Computed values

| crystal | space group | system | measured | functional | remark | computed electronic band gap [eV] |
|---|---|---|---|---|---|---|
| AlCoMn2 | F-43m | +0.5% uniaxial strain along [001] | - | HSE06 hybrid DFT | - | 0.0 |
| GaP | P42/mnm | - | GaP (F-43m): band gap = 2.26 eV (approximate) | DD-PBE0 | - | 1.8 |
| ordered Cd0.5Hg0.5S0.25Se0.75 | Pm | - | - | r2SCAN meta-GGA | - | 0.3 |
| Rb2CaCl2I2 | I4/mmm | at 4.5 GPa | - | r2SCAN meta-GGA | - | 4.6 |
| MgTe | R3m | +1% biaxial strain in the (0001) plane | unstrained MgTe (F-43m): band gap = 3.6 eV | LDA (VWN) | - | 2.1 |
| Na3SeF | Pm-3m | - | - | DD-RSH-CAM | - | 4.2 |
| Sc3As2S | Immm | at 15 GPa | - | r2SCAN+D3(BJ) | - | 0.0 |
| PbO | Pnma | -1% biaxial strain in the (100) plane | unstrained PbO (phase not stated): band gap = 2.8 eV | r2SCANh | - | 2.6 |
| W2SiP | P4mm | - | - | r2SCAN meta-GGA | - | 0.0 |
| V2ZrN | P4/nmm | on the lattice of ZrTa2N | - | HSE06 hybrid DFT | - | 0.0 |
| Mg2Cd4ZnTe7 | R3m | - | - | GGA-PBEsol | - | 0.9 |
| Co3Sr2Ge | R-3m | - | - | HSE06 hybrid DFT | doubtful: the cell isn't fully relaxed | 0.0 |
| MgSiF6 | Fm-3m | - | - | HSE06 hybrid DFT | - | 10.0 |
| InAl2P2As | Imm2 | - | - | HSE06 hybrid DFT | - | 1.9 |
| CuCd2Ti6 | Fmmm | +0.75% uniaxial strain along [010] | - | GGA-PBEsol | - | 0.0 |
| CoGe | P6/mmm | - | CoGe (P213): band gap = 0 eV (metallic, no gap) | r2SCAN+rVV10 | - | 0.0 |